Computed values

At the r²SCAN level, ZnCdSSe in Pmm2 shows an average electron effective mass of 0.14 m0. At the r²SCAN level, thortveitite-type dicalcium diarsenate (remark: doubtful) shows a hole conductivity effective mass (directional harmonic mean) of 2.034 m0. According to SevenNet-0 (machine-learned potential), BiNbLi<sub>2</sub>O<sub>6</sub> in R-3 has an elastic stiffness constant C<sub>44</sub> of 67.55 GPa, a polycrystalline Poisson's ratio ν (Hill average) of 0.242, a longitudinal acoustic velocity (polycrystalline average) of 5.415 km/s, a v<sub>t</sub> (polycrystal) of 3.157 km/s and a θ<sub>D</sub>^el of 458.6 K. At the GGA-PBE level, MnZnTe2 in R-3m (+2.4% uniaxial strain along [0001]) shows a density of electronic states g(E) within roughly 0.2 eV on either side of the Fermi level of 0.494 states/eV per atom, an average v<sub>F</sub> of 4.984 10⁵ m/s, a spin polarisation of the electronic states near the Fermi level of 1.20 % and a maximum local spin moment of 3.631 Bohr magnetons. According to LAK, Ta2Si4C3Ge3 in P3m1 (remark: doubtful: it includes the strain energy of another functional's geometry) has an E<sub>f</sub> of 0.40 eV per atom. According to SevenNet-0 (machine-learned potential), cubic MoC in Fm-3m has a volume of 10.5 Å3/atom. At the BLYP level, silicon(IV) oxide in Fddd shows a calculated direct band gap of 5.507 eV. Measurements on SiO2 (P42/mnm) find an optical gap of 8.75 eV (single crystal, 290 K, optical absorption threshold). According to MACE-MPA-0+D3(BJ) (machine-learned potential), wurtzite ZnO in P63mc has a bulk modulus B<sub>0</sub> of 141 GPa. When it is measured, the bulk modulus is 144 GPa (wurtzite, Voigt average from measured single-crystal stiffnesses).